Computed values

Within r2SCAN+D4, Ge2Sb2Te4Se (P3m1) is found to have a ΔEf of -0.1 eV per atom.
Cd3MnS4 (cadmium manganese sulfide) (P-43m) was studied in DFT (r2SCAN), where its ΔEf equals -0.9 eV per atom.
Within DFT (r2SCAN), sodium molybdate (Fddd) is found to have a ΔEf of -2.2 eV per atom. Experiment gives Na2MoO4 (Fd-3m) a formation enthalpy of -1468 kJ/mol (298.15 K, solution calorimetry).
NaInTe2 (sodium indium telluride) (I-42d) was studied in hybrid DFT (HSE06), where its ΔEf equals -0.7 eV per atom.